First-principles data

According to r²SCAN, TiIrCu4 (F-43m) has an average volume per atom of 12.4 Å^3/atom.

At the GGA-PBEsol level, InGaWO6 (P-31c) (-1% uniaxial strain along [0001]) shows an energy relative to the unstrained structure of 0.615 meV per atom and a σ (uniaxial, tension positive) of -1.479 GPa.

According to SevenNet-0 (machine-learned potential), CoCu7 (P-6m2) has an average volume per atom of 12.8 Å^3/atom.

According to PET-OMAD-S (machine-learned potential), HgSn₄Se₂Te₃ (R3m, #160) has an average volume per atom of 28.2 Å^3/atom.

At the r2SCAN+rVV10 level, MnNbSe3 (P21/m) shows a net spin moment of 0.00 μB/atom.

At the r2SCAN+D3(BJ) level, C28H14O6 (P21/c) (at 4 GPa) shows a distance from carbon to the furthest atom in its first coordination sphere of 1.457 Å and a relative volume change of -14.85 %.

According to HSE, Au2CuSn (Fm-3m) (at 4 GPa) has a near-Fermi-level density of states (DOS, window half-width ≈ 0.2 eV) of 0.219 states/eV per atom and a mean magnitude of the group velocity on the Fermi surface of 11.95 10⁵ m/s.

At the GGA-PBEsol level, Co₆BSnPb (P4/nmm, #129) shows a heat of formation of 0.03 eV atom⁻¹.

According to GGA-PBEsol, Cd₂ZnC₁₀N₄O₈H₁₄Cl₄ (P-1, #2) has a heat of formation of -0.67 eV atom⁻¹.

According to PET-MAD-S 1.6+D3(BJ) (machine-learned potential), InGeTe₃ (R-3, #148) has an average volume per atom of 31.0 Å^3/atom.

According to r2SCAN+rVV10, PtSn₂HfS₈ (P3m1, #156) ((0001) plane strained biaxially by +1.2%) has a strong optical absorption onset E_onset at 10 μm⁻¹ of 2.005 eV, a power reflection coefficient at 589 nm of 33.79 %, an index of refraction at 589 nm of 3.670, an absorption index k at 589 nm of 0.604, an index of refraction at 193 nm of 2.422 and an absorption index k at 193 nm of 1.752.

According to AM05, VBaO₂H (P4/mmm, #123) has an elastic stiffness coefficient c13 of 65.53 GPa, an elastic stiffness coefficient c33 of 167.4 GPa, an elastic stiffness coefficient c44 of 82.22 GPa, a maximum atom-resolved spin moment of 1.673 μ_B, a Poisson's ratio (Voigt–Reuss–Hill average) of 0.222 and a v_L (polycrystal) of 6.288 km s⁻¹.

According to HSE, In₃Pd₂Y₃ (P-62m, #189) has a calculated band-gap energy of 0.00 eV.

According to r2SCAN+D3(BJ), C₁₄H₁₄N₄O₆ (P-1, #2) (+3% strain along [100], no Poisson relaxation) has a nearest-neighbor distance averaged over all atoms of 1.135 Å, a min. O–1NN distance of 1.239 Å and a distance from oxygen to the furthest atom in its first coordination sphere of 1.269 Å.

According to r²SCAN, lanthanum niobate (LaNbO₄) (I4₁/amd, #141) (cell parameters taken from LuNbO₄) (remark: doubtful) has a m_h* (harmonic average over directions) of 1.539 mₑ.

According to r²SCAN, Ga₂PdBr₄Cl₂ (I4/mmm, #139) has a calculated band-gap energy of 0.61 eV.

According to r2SCAN+D3(BJ), GaAs5Se6Te3 (P3m1) (remark: doubtful: the gap is so narrow that the bands may be inverted) has a m_h* (harmonic average over directions) of 0.845 mₑ.

According to PET-MAD-S 1.6 (machine-learned potential), Al₃Cu₂Ni₂ (I4mm, #107) has an average volume per atom of 12.0 Å^3/atom.

According to GGA-PBEsol, spinel Y2CdS4 (Fd-3m) has an average volume per atom of 24.7 Å^3/atom.

According to PBEsol+SOC, Al₅IrCo₄ (P4/mmm, #123) has a maximum magnitude of the site-projected orbital moment of 0.010 μ_B.

According to rev-vdW-DF2, PdPt₃S₈ (R-3m, #166) (remark: doubtful) has a m_h* (harmonic average over directions) of 1.833 mₑ.

According to GGA-PBEsol, Ga₂Mg₃O₆ (R3m, #160) has a G_Hill of 47.40 GPa, a VRH Young's modulus of 128.7 GPa, an elastic stiffness coefficient c11 of 220.8 GPa, an elastic stiffness coefficient c12 of 145.9 GPa and an elastic stiffness coefficient c13 of 94.65 GPa.

At the MACE-MPA-0 (machine-learned potential) level, RuTiSr₈O₁₂ (R-3, #148) shows a G_Hill of 47.61 GPa, a VRH Young's modulus of 122.1 GPa, an elastic stiffness coefficient c11 of 150.1 GPa, an elastic stiffness coefficient c12 of 66.18 GPa, an elastic stiffness coefficient c13 of 51.95 GPa and an elastic stiffness coefficient c33 of 206.0 GPa.

At the Stillinger-Weber (force field) level, wurtzite mercury telluride shows an average volume per atom of 33.7 Å^3/atom. In the lab, HgTe (F-43m) shows a volume of 33.70 Å³/atom (diffraction).

According to AM05, palladium diselenide (PdSe₂) (Pa-3, #205) (4 GPa) has an average volume per atom of 18.7 Å^3/atom. When PdSe2 (Pbca) at ambient pressure is measured, the volume is 21.20 Å³/atom (diffraction).

At the r²SCAN level, RhCrV₂Ta₂ (Pm, #6) shows a cell parameter a of 4.324 Å, a unit cell dimension b of 4.331 Å, a cell parameter along the c axis of 5.157 Å, a ρ of 11.71 g/cm³ and a nearest-neighbor distance averaged over all atoms of 2.628 Å.

According to B1WC, N₂S₃O₂ (C2/c, #15) has a calculated band-gap energy of 2.29 eV.

At the SCAN0 level, MgSc2SnO6 (P-3m1) shows a strong optical absorption onset E_onset at 10 μm⁻¹ of 5.704 eV, a power reflection coefficient at 589 nm of 9.953 %, an index of refraction at 589 nm of 1.922, an absorption index k at 589 nm of 0.000, an index of refraction at 193 nm of 2.216 and an absorption index k at 193 nm of 0.321.

According to AM05, MoZrSi₂C₄ (P3m1, #156) (P3m1 ordering, 20% unlike pairs) (remark: doubtful: it includes the strain energy of another functional's geometry) has an energy per atom referenced to the P3m1-ordered phase with 40% unlike pairs of -93.46 meV per atom.

At the HSE level, GaAlIn₂Se₆ (P1, #1) (+1.5% strain applied along the [001] axis) shows a calculated minimum direct band gap of 1.998 eV.

At the SCAN level, Ba5Bi2OTe (P4/mmm) shows a m_h* (harmonic average over directions) of 0.208 mₑ.

At the PBEsol+D3(BJ) level, chalcopyrite AgAlS2 (I-42d) (remark: doubtful) shows a m_h* (harmonic average over directions) of 1.187 mₑ.